Simulation summary

crystal  space group  system  expt.  method  remark  result
cubic LaAl6  Pm-3m  -  -  DFT-PBE  -  volume 31.9 Å³/atom
rock-salt CaSe  Fm-3m  -1.2% biaxial strain in the (001) plane  unstrained CaSe (NaCl type, Fm-3m): band gap = 3.85 eV (single crystal, 2 K, indirect, X conduction band to Gamma valence band)  hybrid DFT (HSE06)  -  theoretical band gap 2.95 eV
AlB2-type ZrB2  P6/mmm  +0.8% uniaxial strain along [11-20]  unstrained ZrB2 (P6/mmm): volume = 10.18 Å³/atom (diffraction)  PET-MAD-S 1.6 (machine-learned potential)  -  volume 10.3 Å³/atom
cubic Zr3Al  Pm-3m  8 GPa  -  DFT (r2SCAN)  -  density of states within about 0.2 eV of the Fermi level 0.641 states/eV per atom; mean Fermi velocity 3.672 10⁵ m/s
hexagonal AgSb  P-6m2  -  -  DFT (r2SCAN)  -  resistivity times mean free path, ρλ (in the basal plane) 8.041 10⁻¹⁶ Ω m²; resistivity times mean free path, ρλ (along c) 11.89 10⁻¹⁶ Ω m²
rhombohedral CdPbO3  R-3c  -  -  hybrid DFT (HSE06)  -  theoretical band gap 0.45 eV
ZrTi3O8  C222  -  -  PET-OMAD-S (machine-learned potential)  -  bulk modulus 184 GPa
c-BP  -  uniaxial strain ∥ [001]: +0.8%  unstrained BP (F-43m): volume = 11.77 Å³/atom (diffraction)  PBE+D3(BJ)  -  volume 11.4 Å³/atom
tetragonal Sc2GaN3  I4/mmm  uniaxial strain ∥ [001]: -1.5%  -  PBEsol on HSE06 bands with spin–orbit coupling  -  electron mobility at 300 K (mean over directions) 185.4 cm²/(V s); electron mobility at 300 K (along the stress) 21.30 cm²/(V s); electron mobility at 300 K (across the stress, on average) 267.4 cm²/(V s); hole mobility at 300 K (mean over directions) 132.5 cm²/(V s); hole mobility at 300 K (along the stress) 83.17 cm²/(V s); hole mobility at 300 K (across the stress, on average) 157.2 cm²/(V s)
tetragonal In3P2As  I-4m2  -  -  DFT-PBEsol  doubtful: the gap is so narrow that the bands may be inverted  hole mass (harmonic mean over directions) 0.051 m_e
hexagonal AlNbC2  P-6m2  -  -  DFT (r2SCAN)  doubtful  resistivity from phonons at 300 K (in the basal plane) 61.94 μΩ cm; resistivity from phonons at 300 K (along c) 93.52 μΩ cm; electron-phonon coupling constant λ 0.338; electrons' mean free path at 300 K 7.035 nm
tetragonal AlBN2  P-4m2  +2% (110) biaxial strain  -  DFT-PBE  -  hole mass (harmonic mean over directions) 0.691 m_e
cubic AgCu2Ge  Fm-3m  -  -  LDA (VWN)  -  density of states within about 0.2 eV of the Fermi level 0.235 states/eV per atom; mean Fermi velocity 9.729 10⁵ m/s
TiSnS4  I-4  -  -  DFT-PBE  -  mean electron effective mass 0.67 m_e
β-AgI  P63mc  -  AgI (P63mc): highest zone-centre phonon = 112 cm⁻¹ (nanostructure, Raman scattering)  DFT-PBEsol  without LO-TO splitting  highest zone-center phonon frequency 124 cm-1
zinc-blende ZnSe  F-43m  -0.8% biaxial strain in the (001) plane  unstrained ZnSe (cubic, F-43m): bulk modulus = 59.5 GPa (single crystal, 298 K, from single-crystal elastic constants at constant E)  DFT-PBEsol  -  bulk modulus 68 GPa
ZnTe  -  +3% strain along the [111] axis, no transverse cell relaxation  unstrained ZnTe (zincblende, F-43m): band gap = 2.28 eV (300 K)  HSE06@PBE  -  theoretical smallest direct gap 1.961 eV
gamma-CuTi-type TiAg  -  +3% (001) biaxial strain  -  DFT (r2SCAN)  -  density of states within about 0.2 eV of the Fermi level 0.409 states/eV per atom; Drude plasma energy (mean over directions) 4.029 eV; Drude plasma energy (in the basal plane) 4.554 eV; Drude plasma energy (along c) 2.688 eV; resistivity times mean free path, ρλ (mean over directions) 21.55 10⁻¹⁶ Ω m²; resistivity times mean free path, ρλ (in the basal plane) 17.38 10⁻¹⁶ Ω m²
tetragonal ordered Mg0.5Zn0.5O  P-4m2  +1% (100) biaxial strain  -  DFT-PBEsol  -  mean electron effective mass 0.26 m_e
rutile SnO2  P42/mnm  +3% (001) biaxial strain  -  rigid-ion Morse (force field)  -  energy relative to the unstrained cell 25.84 meV/atom; mean in-plane stress, positive in tension 10.96 GPa
3C-SiC  -  uniaxial strain ∥ [001]: -3%  unstrained SiC (F-43m): volume = 10.35 Å³/atom (diffraction)  GFN1-xTB (tight binding)  -  volume 11.1 Å³/atom
rhombohedral Hf2CN  R-3m  -  -  DFT-PBEsol  -  density of states within about 0.2 eV of the Fermi level 0.226 states/eV per atom; mean Fermi velocity 9.080 10⁵ m/s; Drude plasma energy (mean over directions) 6.878 eV; Drude plasma energy (in the basal plane) 6.941 eV; Drude plasma energy (along c) 6.749 eV; resistivity times mean free path, ρλ (mean over directions) 10.23 10⁻¹⁶ Ω m²
CdTe  -  -  volume = 34.01 Å³/atom (diffraction)  DFT (LDA)  -  volume 33.1 Å³/atom
Mo  -  under +2.25% shear between [110] and [001]  Mo (Im-3m): product of resistivity and mean free path = 7.7 10⁻¹⁶ Ω m² (film, 295 K, by Fuchs' model, Fuchs-Sondheimer fit of resistivity against thickness); unstrained Mo (Im-3m): plasma energy = 5.78 eV (from infrared Drude fit, optical)  DFT-PBEsol  -  density of states within about 0.2 eV of the Fermi level 0.620 states/eV per atom; mean Fermi velocity 8.059 10⁵ m/s; Drude plasma energy (mean over directions) 8.871 eV; resistivity times mean free path, ρλ (mean over directions) 5.819 10⁻¹⁶ Ω m²; energy relative to the unstrained cell 2.826 meV/atom; shear stress 2.606 GPa
tetragonal CdSnAs2  I-42d  constrained to the CdGeAs2 lattice  -  DFT-PBEsol  -  mean distance to the nearest neighbour 2.535 Å; mean distance from the Sn site to its 4 nearest neighbours 2.536 Å
rhombohedral NaSbTe2  R-3m  -  -  DFT-PBEsol  -  elastic constant C33 40.75 GPa; elastic constant C44 18.42 GPa; Poisson's ratio (Hill average) 0.263; longitudinal speed of sound in a polycrystal 3.180 km/s; transverse speed of sound in a polycrystal 1.802 km/s; elastic Debye temperature 190.1 K
cubic ordered CaTe0.25Se0.75  Pm-3m  -  -  PET-OMAD-S (machine-learned potential)  -  transverse speed of sound in a polycrystal 2.714 km/s; elastic Debye temperature 299.1 K
cubic CoCuAl2  Fm-3m  -  -  DFT (r2SCAN)  without LO-TO splitting  highest zone-center phonon frequency 337 cm-1
Bi2O2S  P-3m1  -  -  DFT-PBEsol  -  volume 18.2 Å³/atom
WC-type ZrTe  -  +2.4% strain along the [0001] axis, no transverse cell relaxation  -  DFT-PBEsol  doubtful  density of states within about 0.2 eV of the Fermi level 0.139 states/eV per atom
hcp Ag  P63/mmc  -  volume = 17.81 Å³/atom (diffraction)  rSCAN  -  volume 17.3 Å³/atom
fergusonite YNbO4  -  -  volume = 12.22 Å³/atom (diffraction)  DFT (LDA)  -  volume 11.7 Å³/atom